Computed values

formula; symmetry; case; functional; remark; result; measured
Li2ScTaS4; P2/m; +3% uniaxial strain along [010], other dimensions held; DFT (PBE); -; "density of electronic states g(E) within roughly 0.2 eV on either side of the Fermi level 0.376 states/eV per atom; E_strain 6.383 meV per atom; tension-positive uniaxial stress 3.985 GPa"; -
NaMgHBr2; Pmmm, #47; at 1 GPa; DFT (PBE); -; volume per atom 21.4 Å^3/atom; -
PtCu2; C2/m; -; DFT (PBEsol); -; volume per atom 12.7 Å^3/atom; -
GaIn2BN4; Pm; -; DFT (r2SCAN); -; volume per atom 12.0 Å^3/atom; -
ScInN2; P4/mmm, #123; -; PBE0+D3(BJ)-ATM; doubtful: it includes the strain energy of another functional's geometry; total energy with respect to the R-3m-ordered phase 30.16 meV per atom; -
moly disulfide; -; 2D slab, +1.2% biaxial strain in its plane; DFT (r2SCAN); -; "avg. NN distance rNN 2.415 Å; vertical distance between the top and bottom atoms 3.081 Å; shortest center-to-vertex distance in the S coordination polyhedron 2.415 Å; longest S–neighbour distance in the first coordination sphere 2.415 Å"; -
Ga4O; P-43m, #215; -; rev-vdW-DF2; -; calculated bandgap 0.00 eV; -
CuAu-ordered InGaP2; -; -; DFT (PBEsol); without LO-TO splitting; highest optical phonon frequency at Γ 337 1/cm; InGaP2 (alloy, F-43m): highest zone-centre phonon 372 cm⁻¹ (infrared transmission)
Mn2SSe; P-6m2; at 4 GPa; hybrid DFT (HSE06); -; calculated bandgap 0.00 eV; -
CGSe; P63/mmc, #194; -3% biaxial strain in the (0001) plane; PBE+D3(BJ); doubtful; density of electronic states g(E) within roughly 0.2 eV on either side of the Fermi level 0.071 states/eV per atom; -
CdMnO2; P3m1, #156; -; PET-OMat-S (machine-learned potential); -; softest optical mode frequency at q = 0 (negative if unstable) 36.06 1/cm; -
MgHg2ZnSe4; I-42m, #121; -; DFT (PBEsol); -; volume per atom 26.5 Å^3/atom; -
GaAlAs2; P3m1, #156; -; DFT (PBEsol); doubtful; static k value 13.7; -
LaYGa2O6; R32, #155; -; DFT (PBE); -; volume per atom 11.8 Å^3/atom; -
FeSe; -; sheet; MS2; doubtful; density of electronic states g(E) within roughly 0.2 eV on either side of the Fermi level 0.673 states/eV per atom; -
Cs2YAsSe; P-6m2, #187; +2% biaxial strain in the (0001) plane; PBE0; doubtful: the step to a band edge, which was taken from another method's bands, may not hold here; calculated direct gap Eg,dir 1.259 eV; -
Sr3ReH7; P63/mmc; +1.5% uniaxial strain along [0001]; DFT (PBEsol); -; average transverse strain -0.365 %; -
DyNbS4; I-4m2, #119; at 2 GPa; DFT (PBEsol); -; relative change in volume ΔV/V0 -4.339 %; -
SnGe2Si3N8; Pm, #6; at 5 GPa; DFT (r2SCAN); -; "unit-cell edge length a 7.746 Å; b 3.022 Å; c lattice constant 7.878 Å; mass per unit volume 4.699 g/cc; avg. NN distance rNN 1.763 Å; shortest center-to-vertex distance in the Si coordination polyhedron 1.713 Å"; -
ZrSiC2; P63mc, #186; -1.2% biaxial strain in the (0001) plane; DFT (PBEsol); -; "hole effective mass (harmonic mean over directions) 0.625 m₀; E_strain 4.236 meV per atom; average in-plane stress (tensile positive) -4.144 GPa"; -
HfTi2C3; C2/m, #12; -2% uniaxial strain along [100]; DFT (PBEsol); doubtful: the k-mesh, or the interpolation on it, may be too coarse; density of electronic states g(E) within roughly 0.4 eV on either side of the Fermi level 0.159 states/eV per atom; -
Ga2Te5; I4/m; -; r2SCAN+D4; -; volume per atom 31.7 Å^3/atom; -
Bi2Sb4Te9; P-3m1, #164; -4.5% biaxial strain in the (0001) plane; DFT (LDA); doubtful: the gap is so narrow that the bands may be crossed or inverted; calculated bandgap 0.08 eV; -
In4GaAlAs6; Cm; -; PET-MAD-S 1.6 (machine-learned potential); -; bulk modulus B0 59 GPa; -
Co2AuNiAs2; P-62m; -; PET-OMat-S (machine-learned potential); -; softest optical mode frequency at q = 0 (negative if unstable) -82.29 1/cm; -
NbSnS2Se2; P2/m, #10; -2.4% biaxial strain in the (100) plane; PBE+D3(BJ); doubtful; E_strain 11.34 meV per atom; -
Pd2Au3Ag; C2/m, #12; +0.5% biaxial strain in the (001) plane; DFT (PBEsol); -; volume per atom 16.1 Å^3/atom; -
MgZrTa2O8; P2, #3; -; DFT (PBEsol); -; bulk modulus B0 166 GPa; -
Mg3MnZn2O6; P3m1; P3m1 order with 12% unlike pairs; DFT (PBEsol); -; volume per atom 12.1 Å^3/atom; -
GeSi4; R3m, #160; +1.5% uniaxial strain along [11-20]; SevenNet-l3i5 (machine-learned potential); -; volume per atom 21.2 Å^3/atom; -
SrCaZr2O6; P4/mmm, #123; -; DFT (LDA); -; average electron effective mass 0.49 m₀; -
1T-zirconium(IV) selenide; -; on the lattice of SnSe2; r2SCAN+rVV10; -; calculated direct gap Eg,dir 1.323 eV; unstrained ZrSe2 (P-3m1): smallest direct gap 1.61 eV